{"formula": "monoclinic CCl₃F₃Pb", "sg": "C2/m", "xc": "r²SCAN+rVV10+SOC", "conduction-band effective mass [m0]": 1.66}
{"formula": "orthorhombic Co₂Ge", "sg": "Pnma", "case": "without spin polarization", "xc": "DFT-PBEsol", "a [Å]": 4.937, "unit-cell edge length b [Å]": 3.753, "unit-cell edge length c [Å]": 7.154, "ρ [g cm⁻³]": 9.547, "mean NN distance [Å]": 2.343, "lab value": "Co2Ge (hexagonal, P63/mmc): density 8.91 g/cm³; Co2Ge (orthorhombic Co2Si-type, Pnma): a = 5.02, b = 3.82, c = 7.26 Å (XRD, on the paper's own axes)"}
{"formula": "Cr2GaC MAX phase", "sg": "P63/mmc", "xc": "PET-OMat-S (machine-learned potential)", "volume per atom [Å³ per atom]": 11.2}
{"formula": "orthorhombic TlBiTe", "sg": "Pnma", "xc": "DFT-r2SCAN", "remark": "doubtful: it includes the strain energy of another functional's geometry", "enthalpy of formation [eV/atom]": -0.14}
{"formula": "trigonal ordered Mg₀.₂₅Hg₀.₇₅Se₀.₇₅Te₀.₂₅", "sg": "P3m1", "case": "-1.5% isotropic strain within the (112̄0) plane", "xc": "DFT-r2SCAN", "ε⊥ (normal to the (112̄0) plane) [%]": 1.743}
{"formula": "monoclinic ZnCdVN₃", "sg": "Cm", "case": "keeping the ZnCdTaN₃ lattice", "xc": "DFT-HSE06", "calculated band gap [eV]": 2.29}
{"formula": "tetragonal Cu₃SbTe₄", "sg": "I4̄2m", "case": "+2% isotropic strain within the (001) plane", "xc": "DFT-HSE06", "density of states N(E) averaged over approximately EF ± 0.2 eV [states/eV per atom]": 0.117}
{"formula": "monoclinic RuPd₅", "sg": "C2/m", "case": "[100] axis strained uniaxially by -1.6%", "xc": "DFT-PBEsol", "density of states N(E) averaged over approximately EF ± 0.2 eV [states/eV per atom]": 1.581, "elastic strain energy [meV/atom]": 2.766, "uniaxial stress σ (positive in tension) [GPa]": -3.884}
{"formula": "monoclinic CuGeF₄", "sg": "C2/c", "case": "at 6 GPa", "xc": "DFT-HSE06", "calculated band gap [eV]": 2.85}
{"formula": "Ti5Si", "sg": "R32", "case": "at 7.5 GPa", "xc": "DFT-PBEsol", "density of states N(E) averaged over approximately EF ± 0.2 eV [states/eV per atom]": 0.919}
{"formula": "cubic Ru₆CoNi", "sg": "Pm3̄", "xc": "DFT-r2SCAN", "R at 589 nm [%]": 71.29, "n at 589 nm": 2.474, "k at 589 nm": 4.734, "n at 193 nm": 0.771, "k at 193 nm": 2.463}
{"formula": "tetragonal Ta₄Rh", "sg": "I4/m", "xc": "PBEsol+DMFT", "maximum long-time d-shell magnetic moment in the paramagnetic phase [μ_B]": 0.031, "maximum instantaneous local moment of a d shell [μ_B]": 1.272, "mass enhancement m*/m": 1.018}
{"formula": "SrSnO3", "sg": "Imma", "case": "at 10 GPa", "xc": "DFT-PBEsol", "volume per atom [Å³ per atom]": 12.6, "lab value": "SrSnO3 (Pnma) at ambient pressure: volume 13.07 Å³/atom (diffraction)"}
{"formula": "hexagonal ordered Na₀.₅Li₀.₅BC", "sg": "P6̄m2", "case": "[0001] axis strained uniaxially by +1%", "xc": "MS2", "conduction-band effective mass [m0]": 1.15}
{"formula": "Mn2Fe3Tl4", "sg": "P-3m1", "case": "at 12 GPa", "xc": "DFT-HSE06", "volume per atom [Å³ per atom]": 16.7}
{"formula": "tetragonal LaMoO₄", "sg": "I4₁/a", "xc": "BEEF-vdW", "calculated band gap [eV]": 0.25}
{"formula": "monoclinic CsAsH₄", "sg": "C2", "xc": "DD-r²SCANH", "calculated smallest direct gap [eV]": 4.460}
{"formula": "hexagonal Fe₆AlGe", "sg": "P6̄m2", "case": "alternating spin-up and spin-down (0001) planes", "xc": "HISS", "density of states N(E) averaged over approximately EF ± 0.2 eV [states/eV per atom]": 0.266, "DOS spin polarization near EF [%]": 9.59, "maximum spin magnetic moment on a single atom [μ_B]": 2.865}
{"formula": "tetragonal TiFe₂In", "sg": "P4/mmm", "xc": "rVV10", "net spin moment [μB/atom]": 0.30}
{"formula": "perovskite-type Mn4C", "sg": "Pm-3m", "xc": "DFT-PBEsol", "remark": "doubtful", "volume per atom [Å³ per atom]": 10.3}
{"formula": "orthorhombic ordered Zn₀.₇₅Hg₀.₂₅Se₀.₅Te₀.₅", "sg": "Amm2", "xc": "DFT-PBEsol", "directionally averaged hole effective mass (harmonic mean) [m0]": 0.102, "50th-percentile optical transition energy [eV]": 3.917}
{"formula": "trigonal Sr₂In₆Cd", "sg": "P3̄m1", "xc": "OFR2", "remark": "doubtful: it includes the strain energy of another functional's geometry", "enthalpy of formation [eV/atom]": -0.39}
{"formula": "tetragonal AlRuNi₂C", "sg": "P4/mmm", "xc": "DFT-r2SCAN", "density of states N(E) averaged over approximately EF ± 0.2 eV [states/eV per atom]": 0.466}
{"formula": "tetragonal Pr₂Zr₂O₅S₂", "sg": "I4/mmm", "xc": "DFT-PBEsol", "enthalpy of formation [eV/atom]": -3.13}